DFT results

| Compound | Symmetry | System | Theory | Result | measured |
|---|---|---|---|---|---|
| B2 CuY | - | - | PBE+SOC | density of states within about 0.2 eV of the Fermi energy 0.581 states/eV per atom; avg. Fermi velocity v_F 5.799 10⁵ m/s | - |
| InBPSb | #160 | -1.5% equibiaxial strain in (0001) | vdW-DF-C09 | directional harmonic mean hole mass ⟨1/m_h*⟩⁻¹ 0.164 mₑ; elastic strain energy 5.239 meV/atom; mean in-plane normal stress in the tension-positive convention -2.599 GPa | - |
| CsCl-type IrAl | - | - | DFT-PBEsol | avg. Fermi velocity v_F 3.947 10⁵ m/s; Drude ħω_p (rms average over x, y and z) 4.354 eV; directionally averaged resistivity–mean free path product 23.29 10⁻¹⁶ Ω m² | - |
| LiAgCl2 | #123 | - | DFT-PBEsol | directional harmonic mean hole mass ⟨1/m_h*⟩⁻¹ 0.628 mₑ; Voigt–Reuss–Hill shear modulus 13.09 GPa; Young's modulus (Voigt–Reuss–Hill average) 35.90 GPa; max. Γ phonon freq. (computed cell) 211.5 1/cm; alloy formation enthalpy from the Fm-3m parent compounds AgCl and LiCl 26.86 meV/atom; ν_VRH 0.371 | - |
| B2AsSb | #115 | - | PBEsol+D3(BJ) | mean atomic volume 15.2 Å³/atom | - |
| hcp thallium metal | - | - | AM05 | mean atomic volume 29.6 Å³/atom | volume 28.04 Å³/atom (5 K, diffraction) |
| yuanjiangite (AuSn) | - | - | DFT-PBE | density of states within about 0.2 eV of the Fermi energy 0.317 states/eV per atom; avg. Fermi velocity v_F 11.42 10⁵ m/s | - |
| WVC | #119 | - | DFT-r2SCAN | elastic modulus C33 243.1 GPa; elastic modulus C44 115.4 GPa; ν_VRH 0.277; polycrystalline P-wave velocity 5.890 km s⁻¹; transverse elastic wave velocity in the polycrystal 3.270 km s⁻¹; θ_D from the mean sound velocity 476.5 K | - |